DFT results

Within r2SCAN, Be2B2O5 in C2 is found to have an E_f of -2.66 eV atom⁻¹. CrRu3Si4 in R3 was studied in r2SCAN, where its E_f equals -0.55 eV atom⁻¹. rock-salt LaAs in Fm-3m was studied in r2SCAN, where its E_f equals -1.84 eV atom⁻¹. Experimentally, it has a formation enthalpy of -73 kcal/mol, or -1.58 eV/atom (NaCl structure). AgNi3As3 in No. 156 was studied in r²SCAN+rVV10, where its E_f equals -0.11 eV atom⁻¹. GaZn3PrN4 in No. 11 (spin-paired calculation) was studied in r2SCAN, where its E_f equals -0.47 eV atom⁻¹. HfCrBaO6 in No. 4 was studied in r2SCAN, where its E_f equals -2.90 eV atom⁻¹. Within r²SCAN+rVV10, ReInS3 in No. 146 is found to have an E_f of -0.53 eV atom⁻¹. wurtzite GaN was studied in r²SCAN+rVV10, where its E_f equals -0.71 eV atom⁻¹. As measured, it has a formation enthalpy of -160 kJ/mol (298 K, thermochemical tables). Within r²SCAN+rVV10, V2SiSe5 in No. 12 is found to have an E_f of -0.76 eV atom⁻¹. Ga3MnAs4 in No. 215 was studied in r2SCAN, where its E_f equals -0.35 eV atom⁻¹. Within r²SCAN+rVV10, GeSb2Po2Te2 in No. 166 is found to have an E_f of -0.07 eV atom⁻¹. MoCaSrO5 in No. 14 was studied in r2SCAN, where its E_f equals -2.81 eV atom⁻¹. NiCo2 in No. 62 was studied in PBEsol, where its E_f equals -0.02 eV atom⁻¹. Al2Sr2O5 in No. 29 was studied in r2SCAN, where its E_f equals -3.24 eV atom⁻¹. ScSi in No. 225 was studied in r2SCAN, where its E_f equals -0.38 eV atom⁻¹. V6LiOF23 in No. 1 was studied in r²SCAN+U+rVV10, where its E_f equals -2.96 eV atom⁻¹. WHf3N6 in No. 54 was studied in r2SCAN, where its E_f equals -1.46 eV atom⁻¹. Within r2SCAN, Zr6SnSi2 in Pnnm is found to have an E_f of -0.56 eV atom⁻¹. Within r2SCAN, Ta3FeN6 in No. 1 is found to have an E_f of -0.97 eV atom⁻¹. Within r2SCAN, BiLa6O12 in No. 148 is found to have an E_f of -3.12 eV atom⁻¹. CuGa3O6 in C2/m was studied in r2SCAN, where its E_f equals -1.62 eV atom⁻¹. Within r2SCAN, IrHfPtO6 in No. 31 is found to have an E_f of -1.74 eV atom⁻¹. TiZr2N4 in No. 122 was studied in r2SCAN, where its E_f equals -1.62 eV atom⁻¹. CuCo2Se3 in C2/m was studied in r²SCAN+rVV10, where its E_f equals -0.23 eV atom⁻¹.